| compound | symmetry | measured | functional | remark | V/N [Å^3/atom] |
|---|---|---|---|---|---|
| MoGaO3 | C2/c | - | PET-OMat-S (machine-learned potential) | not the ground state | 13.6 |
| Hf3Co2NiSi3 | P3m1 | - | r2SCAN+rVV10 | - | 16.0 |
| BiVO4 | C2 | BiVO4 (Pbcn): volume = 13.51 Å³/atom (diffraction) | DFT (PBEsol) | - | 15.0 |
| HfSi2C3 | Imm2 | - | r2SCAN+D3(BJ) | - | 11.9 |
| Ba2Hf3O8 | C2/m | - | DFT (PBEsol) | - | 16.0 |
| VIrGa | P-62m | - | PET-OMat-S (machine-learned potential) | - | 14.3 |
| Mn2Fe2PdNi5 | Pmmm | - | DFT (r2SCAN) | - | 12.0 |
| RaCd2P2 | P-3m1 | - | hybrid DFT (HSE06) | - | 26.7 |
| NbNi6In | P4/mmm | - | DFT (r2SCAN) | - | 12.3 |
| Ni3CuAl2 | P4/mmm | - | DFT (r2SCAN) | - | 11.4 |
| SrCaSi | P-62m | SrCaSi (Pnma): volume = 30.63 Å³/atom (diffraction) | DFT (r2SCAN) | - | 30.4 |
| ZnSnO3 | Pnc2 | - | rigid-ion Morse (force field) | - | 10.9 |
| Fe13Si2 | C2/m | - | DFT (r2SCAN) | doubtful | 11.5 |
| Ag2TaNbO6 | P4/mmm | - | DFT (r2SCAN) | - | 12.4 |
| Fe2Co5Ge | Pbam | - | MACE-MPA-0 (machine-learned potential) | - | 11.5 |
| ordered Sn0.5Ge0.5Pb3 | P-42m | - | DFT (PBEsol) | - | 37.9 |
| Ta2WAl | P4/mmm | - | MACE-MPA-0 (machine-learned potential) | - | 16.7 |
| Sc2Te3 | R-3c | Sc2Te3 (Fddd): volume = 29.41 Å³/atom (298 K, diffraction) | PET-OMat-S+D3(BJ) (machine-learned potential) | - | 29.2 |
| 1T-PdSe2 | P-3m1 | PdSe2 (Pbca): volume = 21.20 Å³/atom (diffraction) | HSE06+D3(BJ) | - | 18.6 |
| PtCu6 | R-3 | - | DFT (r2SCAN) | - | 12.1 |
| hexagonal Ho2O3 | - | Ho2O3 (Ia-3): volume = 14.80 Å³/atom (diffraction) | MACE-MPA-0 (machine-learned potential) | not the ground state | 13.4 |
| ScCl2Br | C2/m | - | optB88-vdW | - | 26.2 |
| Sr4Hf3TiO11 | Pm | - | SevenNet-0 (machine-learned potential) | - | 14.4 |
| PdRhAg | P2/m | - | BEEF-vdW | - | 16.1 |